DFT results

* α-Sr3(PO4)2: DFT (r2SCAN) isotropic shear modulus 49.4 GPa, isotropic Young's modulus 127 GPa, isotropic Poisson's ratio 0.281, elastic constant C11 159 GPa, elastic constant C12 65.9 GPa, elastic constant C13 55.0 GPa
* wurtzite GaN (space group P63mc): HSEsol isotropic shear modulus 119 GPa, isotropic Young's modulus 300 GPa, isotropic Poisson's ratio 0.262, elastic constant C11 383 GPa, elastic constant C12 144 GPa, elastic constant C13 105 GPa; vs measured: shear modulus 123 GPa (isotropic average of measured elastic constants), Young's modulus 323 GPa (single crystal, 298 K), Poisson's ratio 0.18 (single crystal, 298 K), C11 390 GPa (298 K), C12 141 GPa (wurtzite, 300 K), C13 106 GPa (single crystal, 300 K)
* calcite-type FeCO3: HSEsol isotropic shear modulus 49.6 GPa, isotropic Young's modulus 132 GPa, isotropic Poisson's ratio 0.332, elastic constant C11 242 GPa, elastic constant C12 125 GPa, elastic constant C13 85.9 GPa; vs measured: shear modulus 51 GPa (siderite, isotropic polycrystal average), Poisson's ratio 0.32 (siderite), C11 229 GPa (by Brillouin spectroscopy), C12 112 GPa (by Brillouin spectroscopy), C13 75 GPa (by Brillouin spectroscopy); FeCO3 (siderite, R-3c): Young's modulus 125 GPa (film, 298 K, average, polycrystalline corrosion scale grown on carbon steel, Vickers micro-indentation)
* cubic ScF3: AM05 isotropic shear modulus 42.4 GPa, isotropic Young's modulus 111 GPa, isotropic Poisson's ratio 0.302, elastic constant C11 243 GPa, elastic constant C12 18.3 GPa, elastic constant C13 18.3 GPa
* orthorhombic LaGaO3 (space group No. 62): B3LYP isotropic shear modulus 82.3 GPa, isotropic Young's modulus 212 GPa, isotropic Poisson's ratio 0.285, elastic constant C11 237 GPa, elastic constant C12 109 GPa, elastic constant C13 102 GPa
* orthorhombic CeRhAs (space group No. 62): vdW-DF-cx isotropic shear modulus 34.7 GPa, isotropic Young's modulus 93.2 GPa, isotropic Poisson's ratio 0.344, elastic constant C11 75.3 GPa, elastic constant C12 75.2 GPa, elastic constant C13 96.9 GPa
* skutterudite RhAs3: r2SCAN0 isotropic shear modulus 97.3 GPa, isotropic Young's modulus 238 GPa, isotropic Poisson's ratio 0.224, elastic constant C11 284 GPa, elastic constant C12 73.4 GPa, elastic constant C13 73.4 GPa
* orthorhombic FeSiO3 (space group No. 61): revPBE isotropic shear modulus 32.8 GPa, isotropic Young's modulus 87.5 GPa, isotropic Poisson's ratio 0.332, elastic constant C11 96.7 GPa, elastic constant C12 56.5 GPa, elastic constant C13 65.7 GPa; vs measured: shear modulus 52 GPa (295 K, Voigt-Reuss-Hill average of measured elastic constants), Poisson's ratio 0.28 (295 K, Voigt-Reuss-Hill average of measured elastic constants)